Calculated properties

- HfO₈RuTi₂ (C2/m): MACE-MPA-0 (machine-learned potential) G_H 83.09 GPa, Young's modulus (Voigt–Reuss–Hill average) 219.5 GPa, isotropic Poisson ratio (VRH) 0.321, longitudinal acoustic velocity (polycrystalline average) 7.151 km/s, S-wave velocity of the polycrystalline material 3.673 km/s, Debye characteristic temperature from elastic data 545.6 K
- Pt2Al3 (P-3m1): EAM (force field) wavenumber of the lowest-lying optical phonon at the Brillouin zone centre (negative if imaginary) 74.82 1/cm
- GaInO₃ (C2/m): DFT (PBEsol) volume per atom 11.5 A^3/atom; vs observed: GaInO3 (P63/mmc): volume 11.42 Å³/atom (diffraction)
- 4H-germanium, at 6 GPa: GFN1-xTB (tight binding) computed electronic band gap 0.00 eV
- Ge₂Si₂TiV (F222), -1.6% uniaxial strain along [100]: DFT (PBE) electronic DOS in a window of about ±0.2 eV centered on the Fermi energy 0.365 states/eV per atom, elastic strain energy 3.237 meV per atom, uniaxial tensile stress (negative in compression) -4.553 GPa
- ordered Ba₀.₅Sr₀.₅F₂ (Fd3̄m): DFT (PBE) energy relative to the R3̄m ordering 0.278 meV per atom
- barium hafnium sulfide (P3m1): MACE-MPA-0 (machine-learned potential) volume per atom 25.6 A^3/atom
- yttrium orthoscandate (Imma): r2SCAN meta-GGA theoretical density 4.798 g/cc, average distance from each atom to its closest neighbor 2.114 Å, cell length a 5.618 Å, lattice parameter b 8.121 Å, cell length c 5.517 Å, min. NN distance for Sc 2.068 Å; vs observed: YScO3 (perovskite, Pnma): density 4.931 g/cm³ (from unit-cell volume)
- ordered Sn₁.₅Ge₀.₅SiN₄ (Pm), +1% biaxial strain in the (001) plane: DFT (PBE) cell length a 8.417 Å, lattice parameter b 3.239 Å, cell length c 8.383 Å, theoretical density 4.992 g/cc, average distance from each atom to its closest neighbor 1.856 Å, shortest bond length from Si to its first coordination sphere 1.745 Å
- titanium disulphide (P3̄m1), +3% biaxial strain in the (0001) plane: PBE+D3(BJ) wavenumber of the lowest-lying optical phonon at the Brillouin zone centre (negative if imaginary) 137.2 1/cm
- sodium chlorostannate (Fm3̄m): DFT (PBEsol) volume per atom 25.7 A^3/atom
- Al₃Co (Pm3̄m), +3% uniaxial strain along [111], other dimensions held: DFT (PBE) wavenumber of the lowest-lying optical phonon at the Brillouin zone centre (negative if imaginary) 105.0 1/cm
- AuLi₃Sb₂Sr (R3m): MACE-MPA-0 (machine-learned potential) volume per atom 22.4 A^3/atom
- FeHI (P6₃/mmc): DFT (PBE) (remark: not the ground state; doubtful) volume per atom 20.4 A^3/atom
- Ni₂RuSn (Fm3̄m): SCAN electronic DOS in a window of about ±0.2 eV centered on the Fermi energy 1.013 states/eV per atom, average v_F 1.722 10⁵ m/s
- GeS₄Sb₂ (I4̄m2): DFT-LDA wavenumber of the lowest-lying optical phonon at the Brillouin zone centre (negative if imaginary) -158.7 1/cm
- CoPt₂Si₆ (I4/mmm): DFT (PBEsol) volume per atom 14.7 A^3/atom
- CsTlP2S6 (Imm2): PBE0@PBE computed lowest direct band-gap energy E_dir 3.528 eV
- Al4TiC4 (P-3m1): DFT (PBEsol) (remark: doubtful: it includes the strain energy of another functional's geometry) formation enthalpy -0.21 eV per atom
- As₂B₅P₃ (R3m): GFN1-xTB (tight binding) bulk modulus B 161 GPa
- CrHfN₃Ti (Imm2): DFT-LDA net spin moment 0.31 μB/atom
- cinnabar (mercury(II) sulfide) (P3₂21): PBE+D3(BJ) cell length c 9.510 Å, theoretical density 8.112 g/cc, average distance from each atom to its closest neighbor 2.410 Å, shortest bond length from Hg to its first coordination sphere 2.410 Å, maximum first-shell Hg–neighbour separation r_max 2.410 Å; vs observed: a = 4.149, c = 9.495 Å (cinnabar, 298 K, X-ray diffraction), density 8.176 g/cm³ (cinnabar, synthetic)
- F₃NaOV (C2/m): PBE+U net spin moment 0.17 μB/atom
- Al₂CPTi₄ (P3̄m1): TPSS DOS(E_F) 0.554 states/eV per atom
- ZrN (P63/mmc): r2SCAN meta-GGA electronic DOS in a window of about ±0.2 eV centered on the Fermi energy 0.307 states/eV per atom, average v_F 6.252 10⁵ m/s
- carbon (Cmcm): DFT-LDA (remark: without LO-TO splitting) highest Γ-point phonon frequency 1370 1/cm; vs observed: C (diamond, Fd-3m): highest zone-centre phonon 1332 cm⁻¹ (single crystal, Raman)
- AsGaInN (R3m): SevenNet-l3i5 (machine-learned potential) G_H 26.55 GPa, Young's modulus (Voigt–Reuss–Hill average) 70.99 GPa, stiffness matrix element C11 115.0 GPa, stiffness matrix element C12 59.80 GPa, stiffness matrix element C13 42.18 GPa, stiffness matrix element C33 134.9 GPa
- half-Heusler TiCoAs (F-43m), +1.5% shear strain between [001] and [110]: GW (G₀W₀@PBE) computed lowest direct band-gap energy E_dir 2.394 eV
- Li₆NiPb₂ (P6̄2m): MACE-MPA-0 (machine-learned potential) volume per atom 18.7 A^3/atom
- FH₇Mg₄ (Amm2), -1.5% uniaxial strain along [010]: DFT (PBEsol) elastic strain energy 0.844 meV per atom, uniaxial tensile stress (negative in compression) -1.547 GPa
- ordered Hg₀.₅Zn₀.₅S (R3m), at 4 GPa: PET-MAD-S 1.6+D3(BJ) (machine-learned potential) wavenumber of the lowest-lying optical phonon at the Brillouin zone centre (negative if imaginary) 18.81 1/cm
- AsAuIP (Pmm2): DFT (PBEsol) formation enthalpy 0.26 eV per atom